DFT results

| compound | symmetry | theory | volume [Å^3/atom] | observed |
|---|---|---|---|---|
| VSe2F5 | P-1 | r2SCAN+U+rVV10 | 16 | - |
| KIn3Cr2O8(OH)6 | R-3m | r2SCAN | 12 | - |
| Li10N3Br | P-6m2 | r2SCAN | 13 | - |
| BeP2 | P4_12_12 | r2SCAN | 16 | - |
| SmRu2CP | Cmcm | r2SCAN | 15 | - |
| CsSmZnTe3 | Cmcm | r2SCAN+rVV10 | 36 | volume = 36.31 Å³/atom (153 K, diffraction) |
| BaPd2P2 | P4/mmm | r2SCAN | 21 | - |
| Na6MnS4 | P63mc | r2SCAN | 22 | volume = 22.14 Å³/atom (diffraction) |
| LiGeBO4 | I-4 | r2SCAN | 10 | volume = 9.99 Å³/atom (diffraction) |
| In3SbO7 | Cmcm | r2SCAN | 12 | - |
| Li(NH3)I | Cmc21 | r2SCAN+rVV10 | 16 | - |
| Sr7H12Br2 | P-6 | r2SCAN | 17 | - |